DFT results

Zn₂HgS₂Se (Cm) by MACE-MPA-0 (machine-learned potential) -> shear modulus (VRH average) 23.49 GPa, Hill-averaged Young's modulus 62.07 GPa, Poisson's ratio (Voigt–Reuss–Hill average) 0.321, v_L (polycrystal) 3.986 km/s, polycrystalline transverse sound velocity 2.046 km/s, Debye temperature from elastic constants 238.5 K
rocksalt stannous telluride by DFT-r2SCAN -> shear modulus (VRH average) 30.26 GPa, Hill-averaged Young's modulus 73.79 GPa, single-crystal elastic constant C11 126.0 GPa, single-crystal elastic constant C12 2.67 GPa, single-crystal elastic constant C44 17.97 GPa, Poisson's ratio (Voigt–Reuss–Hill average) 0.219 [measured: shear modulus 19.7 GPa (ultrasonic pulse echo), Young's modulus 51.2 GPa (ultrasonic pulse echo), C11 109.3 GPa (298 K), C12 2.1 GPa (298 K), C44 9.7 GPa (single crystal), Poisson's ratio 0.3 (ultrasonic pulse echo)]
PbGe₇ (P3m1) by PET-OMat-S (machine-learned potential) -> shear modulus (VRH average) 28.34 GPa, Hill-averaged Young's modulus 70.96 GPa, single-crystal elastic constant C11 86.52 GPa, single-crystal elastic constant C12 28.24 GPa, single-crystal elastic constant C13 25.13 GPa, single-crystal elastic constant C33 99.75 GPa
Ba₃Hf₂SnO₉ (P4/mmm) by MACE-MPA-0 (machine-learned potential) -> shear modulus (VRH average) 91.59 GPa, Hill-averaged Young's modulus 228.2 GPa, Poisson's ratio (Voigt–Reuss–Hill average) 0.245, v_L (polycrystal) 5.931 km/s, polycrystalline transverse sound velocity 3.445 km/s, Debye temperature from elastic constants 463.5 K
ZnGeTi₂O₆ (R3) by DFT-PBE -> shear modulus (VRH average) 31.43 GPa, Hill-averaged Young's modulus 87.38 GPa, single-crystal elastic constant C11 235.8 GPa, single-crystal elastic constant C12 145.4 GPa, single-crystal elastic constant C13 91.28 GPa
Ta₂SiC (P4/mmm) by PET-OMAD-S (machine-learned potential) -> shear modulus (VRH average) 89.97 GPa, Hill-averaged Young's modulus 237.5 GPa, single-crystal elastic constant C11 342.1 GPa, single-crystal elastic constant C12 221.6 GPa, single-crystal elastic constant C13 96.23 GPa, single-crystal elastic constant C33 468.4 GPa
fluorite zirconium(IV) oxide by DFT-r2SCAN -> shear modulus (VRH average) 115.7 GPa, Hill-averaged Young's modulus 301.8 GPa, single-crystal elastic constant C11 564.4 GPa, single-crystal elastic constant C12 103.5 GPa, single-crystal elastic constant C44 70.10 GPa [measured: Young's modulus 210 GPa (cubic), C11 410 GPa (cubic, single crystal, Y2O3-stabilised, 4-20 wt% Y2O3), C12 110 GPa (cubic, single crystal), C44 60 GPa (cubic, single crystal, Y2O3-stabilised, 4-20 wt% Y2O3); ZrO2 (monoclinic, P21/c): shear modulus 96 GPa (polycrystal, 298 K)]
Zr₃N₂ (R3m) by PET-OMat-S (machine-learned potential) -> shear modulus (VRH average) 57.91 GPa, Hill-averaged Young's modulus 155.5 GPa, single-crystal elastic constant C11 302.4 GPa, single-crystal elastic constant C12 95.51 GPa, single-crystal elastic constant C13 92.24 GPa, single-crystal elastic constant C33 316.7 GPa
ScIn₂GaO₆ (R3) by SevenNet-l3i5+D3(BJ) (machine-learned potential) -> shear modulus (VRH average) 67.18 GPa, Hill-averaged Young's modulus 178.2 GPa, single-crystal elastic constant C11 288.4 GPa, single-crystal elastic constant C12 149.9 GPa, single-crystal elastic constant C13 114.6 GPa, single-crystal elastic constant C33 228.7 GPa
B1 gallium mononitride by GFN1-xTB (tight binding) -> shear modulus (VRH average) 64.83 GPa, Hill-averaged Young's modulus 163.0 GPa, single-crystal elastic constant C11 203.0 GPa, single-crystal elastic constant C12 66.45 GPa, single-crystal elastic constant C44 62.63 GPa, Poisson's ratio (Voigt–Reuss–Hill average) 0.257 [measured: GaN (P63mc): shear modulus 123 GPa (isotropic average of measured elastic constants), Young's modulus 290 GPa, Poisson's ratio 0.183 (298 K)]
Eu₂AgCuP₂ (P-6m2) by MACE-MPA-0 (machine-learned potential) -> shear modulus (VRH average) 34.12 GPa, Hill-averaged Young's modulus 87.39 GPa, single-crystal elastic constant C11 132.5 GPa, single-crystal elastic constant C12 59.85 GPa, single-crystal elastic constant C13 36.82 GPa, single-crystal elastic constant C33 87.01 GPa
lonsdaleite elemental silicon by r2SCAN+rVV10 -> shear modulus (VRH average) 67.94 GPa, Hill-averaged Young's modulus 165.9 GPa, relative energy (diamond lattice taken as zero) 12.96 meV atom⁻¹, Poisson's ratio (Voigt–Reuss–Hill average) 0.221, empirical-model Hv 10.26 GPa [measured: Si (Fd-3m): shear modulus 66.2 GPa, Poisson's ratio 0.28 (298 K), Knoop hardness 1100 kgf/mm² (298 K); Si (phase not stated): Young's modulus 160 GPa (membrane material)]
ordered AlAs₀.₅Sb₀.₅ (P3m1) by DFT-PBEsol -> shear modulus (VRH average) 31.95 GPa, Hill-averaged Young's modulus 81.54 GPa, single-crystal elastic constant C11 107.0 GPa, single-crystal elastic constant C12 41.23 GPa, single-crystal elastic constant C13 30.99 GPa
W₂Nb₃ (Fmmm) by PET-MAD-S 1.6 (machine-learned potential) -> shear modulus (VRH average) 57.41 GPa, Hill-averaged Young's modulus 152.7 GPa, Poisson's ratio (Voigt–Reuss–Hill average) 0.330, v_L (polycrystal) 4.265 km/s, polycrystalline transverse sound velocity 2.149 km/s, Debye temperature from elastic constants 277.5 K
Ga₂AlAs₂Sb (Cm) by PET-OMAD-S+D3(BJ) (machine-learned potential) -> shear modulus (VRH average) 35.17 GPa, Hill-averaged Young's modulus 89.24 GPa, Poisson's ratio (Voigt–Reuss–Hill average) 0.269, empirical-model Hv 5.311 GPa, v_L (polycrystal) 4.675 km/s, polycrystalline transverse sound velocity 2.629 km/s
Hg₃Mg₃SeTe₅ (P3m1) by PET-OMat-S (machine-learned potential) -> shear modulus (VRH average) 13.04 GPa, Hill-averaged Young's modulus 34.78 GPa, single-crystal elastic constant C11 54.51 GPa, single-crystal elastic constant C12 29.71 GPa, single-crystal elastic constant C13 21.66 GPa, single-crystal elastic constant C33 59.34 GPa
Eu₂AgCuAs₂ (P-6m2) by MACE-MPA-0 (machine-learned potential) -> shear modulus (VRH average) 28.90 GPa, Hill-averaged Young's modulus 73.90 GPa, single-crystal elastic constant C11 115.2 GPa, single-crystal elastic constant C12 49.63 GPa, single-crystal elastic constant C13 33.51 GPa, single-crystal elastic constant C33 64.47 GPa
B4 zinc monoxide by PET-MAD-S 1.6 (machine-learned potential) -> shear modulus (VRH average) 41.24 GPa, Hill-averaged Young's modulus 113.2 GPa, single-crystal elastic constant C11 207.6 GPa, single-crystal elastic constant C12 129.9 GPa, single-crystal elastic constant C13 110.9 GPa, single-crystal elastic constant C33 218.7 GPa [measured: shear modulus 44.2 GPa (zincite, polycrystal, 298 K, 99% dense, ultrasonic interferometry), Young's modulus 122 GPa (single crystal), C11 210 GPa (single crystal), C12 121 GPa (wurtzite), C13 104.2 GPa (wurtzite), C33 211 GPa]
Ag₃NbSe₄ (Imm2) by PET-OMAD-S (machine-learned potential) -> shear modulus (VRH average) 8.78 GPa, Hill-averaged Young's modulus 23.04 GPa, highest phonon frequency at q = 0 for the cell used in the calculation 313.9 1/cm, energy relative to the ordered P-43m structure 150.1 meV atom⁻¹, Poisson's ratio (Voigt–Reuss–Hill average) 0.313, v_L (polycrystal) 2.330 km/s
Mn₃Fe₃Ge₂ (R-3m) by SevenNet-l3i5 (machine-learned potential) -> shear modulus (VRH average) 70.43 GPa, Hill-averaged Young's modulus 188.3 GPa, single-crystal elastic constant C11 310.4 GPa, single-crystal elastic constant C12 133.3 GPa, single-crystal elastic constant C13 122.1 GPa, single-crystal elastic constant C33 357.7 GPa
Al5P2As2Sb (I-4m2) by PET-OMAD-S+D3(BJ) (machine-learned potential) -> shear modulus (VRH average) 35.06 GPa, Hill-averaged Young's modulus 90.84 GPa, single-crystal elastic constant C11 122.7 GPa, single-crystal elastic constant C12 39.88 GPa, single-crystal elastic constant C13 58.70 GPa, single-crystal elastic constant C33 106.7 GPa
ordered Sr₀.₅Ba₀.₅O (R-3m), at 4 GPa by DFT-PBE -> shear modulus (VRH average) 47.47 GPa, Hill-averaged Young's modulus 121.7 GPa, single-crystal elastic constant C11 151.8 GPa, single-crystal elastic constant C12 59.45 GPa, single-crystal elastic constant C13 65.35 GPa
In₈PAs₆Sb (Pmm2) by PET-OMAD-S (machine-learned potential) -> shear modulus (VRH average) 24.70 GPa, Hill-averaged Young's modulus 64.05 GPa
InGaSb2 (P3m1) by PET-OMat-S+D3(BJ) (machine-learned potential) -> shear modulus (VRH average) 20.46 GPa, Hill-averaged Young's modulus 52.94 GPa, single-crystal elastic constant C11 71.01 GPa, single-crystal elastic constant C12 31.86 GPa, single-crystal elastic constant C13 22.93 GPa, single-crystal elastic constant C33 88.42 GPa